- rock-salt NaBr (space group Fm-3m): DFT-PBE atomic volume 27.7 Å³ per atom [experiment: volume = 26.65 Å³/atom (305 K, diffraction)]
- NRuTa (space group #129): DFT-PBEsol atomic volume 11.8 Å³ per atom
- rock-salt NaF (space group Fm-3m), at 6 GPa: DFT (r2SCAN) atomic volume 11.0 Å³ per atom [experiment: NaF (Fm-3m) at ambient pressure: volume = 12.49 Å³/atom (341 K, diffraction)]
- GeSi (space group #160), +1% equibiaxial strain in (0001): DFT-PBE atomic volume 22.5 Å³ per atom
- LaGaAl2Sb4 (space group Cm): DFT-PBE atomic volume 31.2 Å³ per atom
- O3Sn2Zn (space group #12): DFT (r2SCAN) atomic volume 16.2 Å³ per atom
- Ag3Cu5O4 (space group Cm), +0.8% uniaxial strain along [001]: DFT-PBEsol atomic volume 14.1 Å³ per atom
- HfSiN2 (space group P4/mmm): PET-OMat-S (machine-learned potential) atomic volume 11.2 Å³ per atom